Computed values

According to GW (G₀W₀@PBEsol), Al2 In3 P5 (R3m) (-1% biaxial strain parallel to (11-20)) has a calculated smallest direct gap of 1.859 eV. In experiments on Al2 In3 P5 (alloy, P63mc), the band gap is 2.23 eV (nanostructure, 300 K, photoluminescence). At the HSE06+D3 level, H3 Se2 (P1) (at 4 GPa) shows a calculated smallest direct gap of 3.422 eV and a hole mass (harmonic mean over directions) of 0.816 m_e. According to HSE06+D3(BJ), Hf1 S3 Se3 Zr2 (R3) (uniaxially strained by -1.5% along [11-20]) has a calculated smallest direct gap of 2.010 eV. According to AM05, a sheet of SnInBiTe4 (+3% uniaxial strain along a shortest lattice vector, other dimensions held) has a calculated smallest direct gap of 0.768 eV. According to M11, Hg1 S1 Se1 Zn1 (P3m1) (-4.5% biaxial strain parallel to (10-10)) has a calculated smallest direct gap of 5.531 eV. According to HSE06, As2 Ca3 La3 P1 S3 (Cm) (same cell size and shape as Ca3Y3As2PS3) has a calculated smallest direct gap of 1.337 eV and a hole mass (harmonic mean over directions) of 0.515 m_e. At the HSE06 level, Cs1 O8 Sc1 Se2 (P-3m1) (same cell size and shape as ScTlSe2O8) shows a calculated smallest direct gap of 5.939 eV and a median energy of the optical transitions of 12.28 eV. At the PBEsol level, As1 Ga1 H1 Rb1 (P63mc) shows a calculated smallest direct gap of 0.950 eV. According to GW (G₀W₀@r2SCAN), LaAu2AlO4 (C2/m) has a calculated smallest direct gap of 2.588 eV. According to HSE06, Cu3 Lu3 S5 Se1 (P31m) (+4.5% shear deformation between [1-100] and [11-20]) has a calculated smallest direct gap of 2.897 eV, a hole mass (harmonic mean over directions) of 0.549 m_e, an energy relative to the unstrained cell of 5.692 meV/atom and a shear stress of 1.984 GPa. According to HSE06@PBE, zinc telluride (P63mc) (+2% biaxial strain parallel to (0001)) has a calculated smallest direct gap of 1.888 eV. Experiment gives unstrained ZnTe (F-43m) a band gap of 2.28 eV (298 K). At the TPSSh level, Al2 S1 Se2 (Cc) (same cell size and shape as Ga2SSe2) shows a calculated smallest direct gap of 3.586 eV. At the PBEsol level, N1 O2 Y1 Zr1 (I212121) (at 12 GPa) shows a calculated smallest direct gap of 2.627 eV. According to DSH, stannous oxide (Pca21) (uniaxially strained by +3% along [100]) has a calculated smallest direct gap of 2.719 eV and a median energy of the optical transitions of 5.375 eV. Experimentally, unstrained SnO (P4/nmm) has a smallest direct gap of 2.27 eV. According to HSE06, Nb1 O14 Sb3 Sr4 (Cm) (+2% equibiaxial strain in (001), other strain components zero) has a calculated smallest direct gap of 2.006 eV. According to HSEsol+SOC, Cl6 Si1 Sr1 (Fm-3m) (same cell size and shape as BaSiCl6) has a calculated smallest direct gap of 3.703 eV.